| Formula | Symmetry | System | Functional | Result | experiment |
|---|---|---|---|---|---|
| LaOBr | P4/nmm | - | LAK | unit-cell parameter a 4.178 Å; c 7.764 Å | a = 4.159, c = 7.392 Å (diffraction) |
| cubic yttria | No. 206 | - | vdW-DF3-opt2 | formation energy -3.81 eV/atom | formation enthalpy -1906.7 kJ/mol |
| cubic OsTe$_2$ (osmium ditelluride) | No. 205 | - | revPBE | formation energy -0.02 eV/atom | - |
| ThO2 | Fm-3m | - | revPBE | isotropic modulus of rigidity 83.3 GPa; isotropic Young's modulus 216 GPa; ν (polycrystalline) 0.299; elastic tensor component C$_{11}$ 342 GPa; elastic tensor component C$_{12}$ 98.7 GPa; elastic tensor component C$_{13}$ 98.7 GPa | shear modulus 100.6 GPa (ceramic, pore-free), Young's modulus 248 GPa, Poisson's ratio 0.28 (303 K, density 9700 kg/m3), C11 367 GPa (fluorite, single crystal, 300 K, ultrasonic pulse-echo), C12 106 GPa (cubic, single crystal, 298 K) |
| monoclinic LaSbS$_2$Br$_2$ | No. 14 | structure relaxed with r2SCAN+rVV10 | r2SCAN+rVV10 with independent particles and HSE06's gap, where absorption reaches 1 per μm | theoretical optical energy gap 3.09 eV | - |
| BaZnOS | Cmcm | - | r2SCAN0 | mean atomic volume 19.4 Å3/atom | volume 19.47 Å³/atom (240 K, diffraction) |
| thenardite (sodium sulphate) | - | - | r2SCAN+D3 | static dielectric constant 5.1 | static permittivity 7.9 (298 K) |
| pyrite-type manganese disulfide | - | - | rVV10 | K$_0$ 130 GPa | bulk modulus 65.9 GPa (pyrite, powder, 300 K, synchrotron XRD in diamond anvil cell) |